BaSr2Y2Cu2PtO10 (Cm) by r²SCAN → bandgap pressure coefficient αP -0.1 meV/GPa, calculated volumetric deformation potential of the energy gap 0.01 eV, calculated volume deformation potential of the minimum direct band gap 0.60 eV, fractional change in magnetic moment per fractional change in volume 0.05, B 110 GPa
GeP2Se6 (R3) by r2SCAN+rVV10 → bandgap pressure coefficient αP -41.6 meV/GPa, calculated volumetric deformation potential of the energy gap 0.87 eV, calculated volume deformation potential of the minimum direct band gap 0.86 eV, B 20.8 GPa
BaLa2Ti3O10 (Cmcm) by r²SCAN → bandgap pressure coefficient αP -3.4 meV/GPa, calculated volumetric deformation potential of the energy gap 0.45 eV, calculated volume deformation potential of the minimum direct band gap 0.69 eV, B 132 GPa
BaCuScTe3 (P21/m) by r2SCAN+rVV10 → bandgap pressure coefficient αP -26.9 meV/GPa, calculated volumetric deformation potential of the energy gap 1.10 eV, calculated volume deformation potential of the minimum direct band gap 1.10 eV, B 41.0 GPa
Rb2AgBr3 (Pnma) by r2SCAN+rVV10 → bandgap pressure coefficient αP 59.7 meV/GPa, calculated volumetric deformation potential of the energy gap -1.08 eV, calculated volume deformation potential of the minimum direct band gap -1.27 eV, B 18.0 GPa [experiment: bulk modulus = 17.5 GPa (single crystal, 293 K, single-crystal X-ray diffraction in a diamond anvil cell)]
BaSr2O3 (Immm) by r²SCAN → bandgap pressure coefficient αP -22.0 meV/GPa, calculated volumetric deformation potential of the energy gap 1.89 eV, calculated volume deformation potential of the minimum direct band gap 2.31 eV, B 85.9 GPa
alpha-CrPO4 by r2SCAN+U → bandgap pressure coefficient αP 40.6 meV/GPa, calculated volumetric deformation potential of the energy gap -4.89 eV, calculated volume deformation potential of the minimum direct band gap -4.95 eV, fractional change in magnetic moment per fractional change in volume 0.12, B 120 GPa
CsHo2Ag3Te5 (Cmcm) by r2SCAN+rVV10 (remark: 4f levels left out) → bandgap pressure coefficient αP -75.3 meV/GPa, calculated volumetric deformation potential of the energy gap 2.95 eV, calculated volume deformation potential of the minimum direct band gap 2.31 eV, B 39.1 GPa
C11H11ClN2O2S (P-1) by r2SCAN+rVV10 → bandgap pressure coefficient αP -134 meV/GPa, calculated volumetric deformation potential of the energy gap 1.51 eV, calculated volume deformation potential of the minimum direct band gap 1.35 eV, B 11.2 GPa
ordered Ge0.4375Si0.5625 (P1) by r²SCAN → bandgap pressure coefficient αP -16.2 meV/GPa, calculated volumetric deformation potential of the energy gap 1.39 eV, calculated volume deformation potential of the minimum direct band gap 1.05 eV, B 86.0 GPa
MnSc2VO6 (P1) by r2SCAN+U → bandgap pressure coefficient αP -18.4 meV/GPa, calculated volumetric deformation potential of the energy gap 3.12 eV, calculated volume deformation potential of the minimum direct band gap 3.21 eV, fractional change in magnetic moment per fractional change in volume 0.13, B 169 GPa
Sr2SnSbAs (P21/m) by r2SCAN+rVV10 → bandgap pressure coefficient αP 57.6 meV/GPa, calculated volumetric deformation potential of the energy gap -1.95 eV, calculated volume deformation potential of the minimum direct band gap -2.10 eV, B 33.8 GPa
CuAs3O8 (C2/m) by r²SCAN → bandgap pressure coefficient αP -125 meV/GPa, calculated volumetric deformation potential of the energy gap 2.64 eV, calculated volume deformation potential of the minimum direct band gap 2.78 eV, B 21.0 GPa
BaRuF6 (P-1) by r²SCAN → bandgap pressure coefficient αP -12.3 meV/GPa, calculated volumetric deformation potential of the energy gap 0.51 eV, calculated volume deformation potential of the minimum direct band gap 0.24 eV, fractional change in magnetic moment per fractional change in volume 0.03, B 41.8 GPa
Ag2GeS3 (Imm2) by r²SCAN → bandgap pressure coefficient αP 47.0 meV/GPa, calculated volumetric deformation potential of the energy gap -2.65 eV, calculated volume deformation potential of the minimum direct band gap -2.28 eV, B 56.5 GPa
Rh2O3(III)-type In2O3 by r²SCAN → bandgap pressure coefficient αP 36.4 meV/GPa, calculated volumetric deformation potential of the energy gap -6.42 eV, calculated volume deformation potential of the minimum direct band gap -6.22 eV, B 176 GPa [experiment: bulk modulus = 189 GPa (powder, synchrotron XRD in a diamond anvil cell)]
SrTa2O6 (C2/m) by r²SCAN → bandgap pressure coefficient αP 1.2 meV/GPa, calculated volumetric deformation potential of the energy gap -0.11 eV, calculated volume deformation potential of the minimum direct band gap -0.11 eV, B 96.9 GPa
C17H14N2O (P-1) by r2SCAN+rVV10 → bandgap pressure coefficient αP -65.2 meV/GPa, calculated volumetric deformation potential of the energy gap 0.76 eV, calculated volume deformation potential of the minimum direct band gap 0.65 eV, B 11.6 GPa
BaB2Te2S6 (P-1) by r2SCAN+rVV10 → bandgap pressure coefficient αP -263 meV/GPa, calculated volumetric deformation potential of the energy gap 4.72 eV, calculated volume deformation potential of the minimum direct band gap 3.93 eV, B 17.9 GPa
ScTi2VO6 (P1) by r2SCAN+U → bandgap pressure coefficient αP -16.8 meV/GPa, calculated volumetric deformation potential of the energy gap 3.19 eV, calculated volume deformation potential of the minimum direct band gap 2.18 eV, fractional change in magnetic moment per fractional change in volume 0.37, B 190 GPa
Ba3La3Ti4NbO18 (R3m) by r²SCAN → bandgap pressure coefficient αP 4.2 meV/GPa, calculated volumetric deformation potential of the energy gap -0.63 eV, calculated volume deformation potential of the minimum direct band gap -0.59 eV, B 152 GPa
Ba8Bi4O17 (Cm) by r²SCAN → bandgap pressure coefficient αP -18.9 meV/GPa, calculated volumetric deformation potential of the energy gap 1.36 eV, calculated volume deformation potential of the minimum direct band gap 1.36 eV, B 72.1 GPa
CoMn2O6 (C2/m) by r2SCAN+U+rVV10 → bandgap pressure coefficient αP -46.3 meV/GPa, calculated volumetric deformation potential of the energy gap 2.14 eV, calculated volume deformation potential of the minimum direct band gap 1.23 eV, fractional change in magnetic moment per fractional change in volume 0.16, B 46.2 GPa
CaV5O7 (P2_1/c) by r2SCAN+U → bandgap pressure coefficient αP 6.3 meV/GPa, calculated volumetric deformation potential of the energy gap -1.12 eV, calculated volume deformation potential of the minimum direct band gap 1.07 eV, fractional change in magnetic moment per fractional change in volume 0.31, B 178 GPa
RbGd2F7 (Cmmm) by r²SCAN → bandgap pressure coefficient αP 29.1 meV/GPa, calculated volumetric deformation potential of the energy gap -1.56 eV, calculated volume deformation potential of the minimum direct band gap -1.59 eV, fractional change in magnetic moment per fractional change in volume 0.01, B 53.7 GPa
FeAlO3 (R-3) by r2SCAN+U → bandgap pressure coefficient αP -0.8 meV/GPa, calculated volumetric deformation potential of the energy gap 0.18 eV, calculated volume deformation potential of the minimum direct band gap 0.19 eV, fractional change in magnetic moment per fractional change in volume 0.02, B 233 GPa
GdBi2O4Cl (P4/mmm) by r²SCAN → bandgap pressure coefficient αP -34.3 meV/GPa, calculated volumetric deformation potential of the energy gap 2.35 eV, calculated volume deformation potential of the minimum direct band gap 2.35 eV, fractional change in magnetic moment per fractional change in volume 0.01, B 68.5 GPa
Co(AsF3)2(AsF6)2 (P2_1/c) by r2SCAN+U+rVV10 → bandgap pressure coefficient αP -21.5 meV/GPa, calculated volumetric deformation potential of the energy gap 0.43 eV, calculated volume deformation potential of the minimum direct band gap 0.43 eV, fractional change in magnetic moment per fractional change in volume 0.00, B 19.9 GPa
PtGeS4 (P2/m) by r2SCAN+rVV10 → bandgap pressure coefficient αP -178 meV/GPa, calculated volumetric deformation potential of the energy gap 4.93 eV, calculated volume deformation potential of the minimum direct band gap 2.91 eV, B 27.7 GPa
Dy3CoGaS7 (P6_3) by r²SCAN (remark: 4f levels left out; 4f moments left out) → bandgap pressure coefficient αP -49.5 meV/GPa, calculated volumetric deformation potential of the energy gap 3.34 eV, calculated volume deformation potential of the minimum direct band gap 3.34 eV, fractional change in magnetic moment per fractional change in volume -0.02, B 67.4 GPa
NiCoCrO4 (P4_122) by r2SCAN+U → bandgap pressure coefficient αP -10.0 meV/GPa, calculated volumetric deformation potential of the energy gap 2.04 eV, calculated volume deformation potential of the minimum direct band gap 2.16 eV, fractional change in magnetic moment per fractional change in volume 0.29, B 205 GPa
C4H10Cl2FeN2 (C2/c) by r2SCAN+rVV10 → bandgap pressure coefficient αP -25.7 meV/GPa, calculated volumetric deformation potential of the energy gap 0.52 eV, calculated volume deformation potential of the minimum direct band gap 0.53 eV, fractional change in magnetic moment per fractional change in volume 0.00, B 20.3 GPa